Calculated properties

## Hf3IrAl3Si2 (space group P-62m), (10-10) surface, 17.0 Å film
MGGAC results
calculated band gap: 0.0 eV

## Cd₂Hg₂S₃Se₅Zn₄ (space group Pm, monoclinic)
ωB97X results
calculated band gap: 5.3 eV

## As₂In₅PSb₂(100) (space group I4̄m2, tetragonal), 8.8 Å thin film
DFT-PBEsol results
calculated band gap: 0.6 eV

## intermetallic Ag₂Al (space group Cm, monoclinic)
hybrid DFT (HSE06) results
calculated band gap: 0.0 eV

## Ba₃Br₄Mg₂S₄Sr (space group Amm2, orthorhombic)
TASK results
calculated band gap: 4.0 eV

## zircon-type O₄TmV(110), 5.0 Å thin film
hybrid DFT (HSE06) results
calculated band gap: 4.7 eV
experiment: bulk O4TmV (I41/amd): band gap 3.7 eV (optical measurement)

## Hg₂S₃Te₂Zn₃ (space group Cm, monoclinic)
DFT (r2SCAN) results
calculated band gap: 0.0 eV

## Li₃S₃SeV (space group R3m, rhombohedral)
DFT-PBEsol results
calculated band gap: 1.8 eV

## iron indium silicide (Fe₃In₂Si₃) (space group P1̄, triclinic)
PBE0 results
calculated band gap: 1.5 eV

## potassium lithium bromide (K₂Li₃Br₅) (space group C2/m, monoclinic), (010) surface, 4.2 Å thin film
hybrid DFT (HSE06) results
calculated band gap: 5.7 eV

## magnesium hafnium carbide (MgHf₂C) (space group R3m, rhombohedral), (112̄0) surface, 8.1 Å thin film
hybrid DFT (HSE06) results
calculated band gap: 0.0 eV

## ClKMoO₅P(100) (space group P4/nmm, tetragonal), 6.4 Å thin film
DFT (LDA) results
calculated band gap: 0.5 eV

## nickel silicide (Ni₅Si) (space group Pmmn, orthorhombic)
hybrid DFT (HSE06) results
calculated band gap: 0.0 eV

## intermetallic BaPtGa₃, (100)-cut slab, t ≈ 11 Å, outermost Ga atoms replaced with Ge
hybrid DFT (HSE06) results
calculated band gap: 0.0 eV

## cobalt chromium sulfide (Co₂CrS₄) (space group P4̄2m, tetragonal)
hybrid DFT (HSE06) results
remark: doubtful
calculated band gap: 0.6 eV

## intermetallic Ti₂TaRu₃ (space group Cmmm, orthorhombic)
DFT (LDA) results
calculated band gap: 0.0 eV